First-principles data

With r2SCAN meta-GGA, we obtain for NaIn (space group Fd-3m) (remark: without LO-TO splitting) a highest Γ-point phonon frequency of 176 cm^-1. With SCAN, we obtain for ThCr2Si2-type Rh₂BaAs₂ (space group I4/mmm) an average volume per atom of 21.1 Å³ per atom. Calculations on KI (space group Pm3̄m) with r2SCAN meta-GGA yield an average volume per atom of 39.6 Å³ per atom. As measured, KI (Fm-3m) has a volume of 44.09 Å³/atom (diffraction). Calculations on hexagonal diamond Si (+3% (0001) biaxial strain, out-of-plane dimension fixed) with PW91 yield a computed minimum vertical band gap of 0.496 eV. Measurements on unstrained Si (phase not stated) find a smallest direct gap of 3.4 eV (4.2 K, at Γ point). Calculations on CaF2 (space group Fm-3m) with GW (G0W0@PBEsol) yield a computed minimum vertical band gap of 10.95 eV. Measurements on CaF2 (Fm-3m) find a smallest direct gap of 12.1 eV (far-UV reflectance). Calculations on 2H-LiNbS2 (space group P63/mmc) with GW (G0W0@PBE) yield a computed bandgap of 1.06 eV. Calculations on rock-salt CaO (space group Fm-3m) with DFT (PBE) yield an average volume per atom of 14.1 Å³ per atom. Experiment gives CaO (Fm-3m) a volume of 13.95 Å³/atom (298 K, diffraction). Calculations on rocksalt SrO (space group Fm3̄m) (under biaxial strain of -1% in the (111) plane) with GW (G0W0@PBE) yield a computed bandgap of 4.88 eV. When unstrained SrO (Fm-3m) is measured, the band gap is 5.8 eV.